PtNiCu6 (P4/mmm) by AM05 => average volume per atom 11.7 Å^3/atom
ScAg2In4 (P4/mmm, No. 123) by OFR2 => D(E) averaged from about 0.2 eV below to about 0.2 eV above E_F 0.385 states/eV per atom
Ga2Sb4N3As3 (Pmm2, No. 25) by LDA => D(E) averaged from about 0.4 eV below to about 0.4 eV above E_F 0.242 states/eV per atom
CdZnSe2 (R3m), +1% biaxial strain in the (0001) plane by HSE => theoretical minimum direct band gap 1.694 eV, strain energy E_s 1.334 meV/atom, mean biaxial stress (tension positive) 0.975 GPa [measured: unstrained CdZnSe2 (alloy, F-43m): band gap = 2.1 eV (experimental value quoted from Adachi's 2009 compilation)]
YScIn2N4 (R3m, No. 160), -3% strain along the [0001] axis, no transverse cell relaxation by GGA-PBEsol => theoretical minimum direct band gap 1.506 eV
In3Ga2AsSb4 (R3m, No. 160), under uniaxial strain of -2.25% in the [0001] direction by r²SCAN => ⟨ε_⊥⟩ 0.522 %
Co4ZrTaSi4 (Cmmm, No. 65), biaxial ε_∥ = +0.8%, (001) plane by GGA-PBEsol => average volume per atom 12.9 Å^3/atom
TaMoS3Te (P3m1, No. 156), biaxial ε_∥ = +1%, (0001) plane by LDA => magnetic moment 0.00 μB per atom
tetragonal copper cadmium germanium selenide by PBE0+SOC => theoretical band gap 1.49 eV [measured: band gap = 1.29 eV (stannite, 300 K, indirect)]
IrGe (Pnma, No. 62) by r²SCAN => average volume per atom 15.7 Å^3/atom [measured: volume = 15.37 Å³/atom (diffraction)]
Cu2HgSiSeTe3 (Cm, No. 8), under uniaxial strain of -1.2% in the [100] direction by r²SCAN => d_max from Cu to its first coordination shell 2.582 Å, ⟨ε_⊥⟩ 0.377 %
Cs3K2AgSb2 (R-3m, No. 166), biaxial ε_∥ = -4.5%, (0001) plane by TPSSh => theoretical minimum direct band gap 2.130 eV, strain energy E_s 22.04 meV/atom, mean biaxial stress (tension positive) -1.965 GPa
FeNbF6 (Fm-3m, No. 225), biaxial ε_∥ = +0.5%, (001) plane by PET-OMat-S (machine-learned potential) => lowest optical phonon frequency at Γ (imaginary shown as negative) 28.26 cm⁻¹
CeHI2 (P63/mmc, No. 194) by HSE06+D3(BJ) => maximum atom-resolved spin moment 0.947 μB
InBN2 (P-4m2, No. 115), +1.5% biaxial (110) strain at constant perpendicular cell length by r2SCAN+rVV10 => strain energy E_s 7.063 meV/atom, mean biaxial stress (tension positive) 7.570 GPa
Ga2Al2PN3 (P3m1, No. 156) by GGA-PBEsol => elastic-constant Debye temperature T_D 570.7 K
Nb3V2Cr (Cmmm, No. 65), biaxial ε_∥ = +2.4%, (001) plane by vdW-DF3-opt2 => D(E) averaged from about 0.2 eV below to about 0.2 eV above E_F 1.452 states/eV per atom
BaTaBiO6 (P312, No. 149) by GGA-PBEsol => ε_s 16.3
Al2Si2AsP (Cm, No. 8) by SOGGA (remark: doubtful) => average electron effective mass 0.32 m0
Nb2MoRu4Cu (P4/mmm, No. 123) by HSE => D(E) averaged from about 0.2 eV below to about 0.2 eV above E_F 0.370 states/eV per atom
Ba4SiGeO4Se4 (Pm) by GGA-PBEsol => Voigt–Reuss–Hill shear modulus 21.89 GPa, aggregate Young's modulus Y (VRH) 56.19 GPa, VRH Poisson's ratio 0.283, polycrystalline longitudinal elastic wave velocity v_l 3.666 km/s, isotropic aggregate V_S 2.015 km/s
MgZnSi2Sb4 (I-4, No. 82) by HSE => average electron effective mass 0.17 m0
CdGa4P4Se (R3m, No. 160), +1% strain along the [0001] axis, no transverse cell relaxation by r²SCAN => ε_s 11.7
Ga5PAs4 (I-4, No. 82) by MACE-MPA-0 (machine-learned potential) => elastic stiffness constant C44 48.97 GPa, VRH Poisson's ratio 0.273, H_V (empirical estimate) 5.660 GPa, polycrystalline longitudinal elastic wave velocity v_l 4.949 km/s, isotropic aggregate V_S 2.766 km/s, elastic-constant Debye temperature T_D 322.2 K
YLaIrZn (F-43m) by r2SCAN-L => D(E) averaged from about 0.2 eV below to about 0.2 eV above E_F 0.547 states/eV per atom, average Fermi velocity 5.633 10⁵ m/s
BaMgAu2Sn (F222) by HSE12s => average volume per atom 25.8 Å^3/atom
RbKCl2 (Fm-3m, No. 225) by GGA-PBEsol => lowest optical phonon frequency at Γ (imaginary shown as negative) 94.58 cm⁻¹, ⟨ε_∞⟩ 2.716, directionally averaged long-wavelength refractive index 1.648, optical birefringence (extraordinary minus ordinary) 0.000
Mg3HfZr2N6 (C2/m) by MACE-MPA-0 (machine-learned potential) => E_f -1.42 eV/atom
InPS (P21/m, No. 11) by GGA-PBEsol => incompressibility 68 GPa
BaZrCo2 (P4/mmm, No. 123) by GGA-PBEsol => E_f 0.17 eV/atom
CaMg2P2O8 (P-3) by GGA-PBEsol => E_f -2.80 eV/atom
Nb3W3AlSn (R3) by HSE => D(E) averaged from about 0.2 eV below to about 0.2 eV above E_F 0.276 states/eV per atom, Voigt–Reuss–Hill shear modulus 95.44 GPa, aggregate Young's modulus Y (VRH) 250.1 GPa, elastic stiffness constant C11 341.9 GPa, elastic stiffness constant C12 149.6 GPa, elastic stiffness constant C13 169.1 GPa